Relaxed structures from a DFT study of As on Pb's site in PbTiO3 (P4mm)

They can include metastable forms and reference structures, such as a clean host or a free molecule. Learned potentials proposed many of the starting structures, and made any amorphous part.

A periodic cell (AsO36Pb11Ti12, charge -1), relaxed in DD-RSH-CAM with forces of up to 0.12 eV/Å left:
60
Lattice="7.6846 -3.8423 4.4826 3.8423 7.6846 -4.4826 -3.8423 7.6846 4.4826" pbc="T T T"
O 3.906 5.677 -2.691
Ti 5.779 5.791 -2.326
O 2.072 9.584 -0.76
O 1.943 5.771 -0.671
O 5.831 5.713 -0.611
O 1.762 1.605 -0.534
As 0.329 0.645 -0.046
Pb 0.027 3.968 0.023
Pb 7.746 3.799 0.119
Pb 3.944 3.888 0.118
Pb 0.077 7.701 0.12
Pb 3.887 7.715 0.148
Pb 7.688 7.652 0.11
Pb 3.858 11.517 0.124
Pb 0.072 11.604 0.18
O 0.076 1.722 1.423
O 1.899 3.816 1.603
O 0.047 5.766 1.573
O 5.718 0.001 1.681
O 7.692 1.873 1.665
O 3.887 1.984 1.654
O 9.547 3.819 1.681
O 5.813 3.852 1.684
O 3.884 5.701 1.664
O 7.698 5.788 1.726
O 1.997 7.661 1.65
O 5.76 7.652 1.718
O 0.138 9.58 1.662
O 3.892 9.568 1.67
O 2 11.509 1.663
O 2.128 -0.018 1.844
Ti 9.605 5.714 2.029
Ti 2.041 1.915 2.094
Ti 5.808 1.912 2.116
Ti 9.693 1.952 2.089
Ti 1.95 5.736 2.076
Ti 5.794 5.758 2.189
Ti 1.968 9.606 2.151
Ti 5.795 9.592 2.201
O 5.822 1.877 3.827
O 1.938 1.972 3.795
O -1.786 5.696 3.785
O 1.91 5.713 3.774
O 5.555 -1.821 3.893
O 5.778 5.747 3.914
O 5.745 9.545 3.897
O 1.969 9.618 3.867
Pb -0.008 7.628 4.607
Pb 3.831 7.682 4.641
Pb 3.796 3.84 4.671
O 5.867 -0.03 6.083
O 5.788 3.782 6.086
O 0.032 5.712 6.092
O 3.724 5.774 6.124
O 5.781 7.686 6.132
O 3.862 1.871 6.194
O 1.923 3.809 6.215
Ti 5.769 5.738 6.425
Ti 5.791 1.893 6.571
Ti 1.888 5.756 6.668
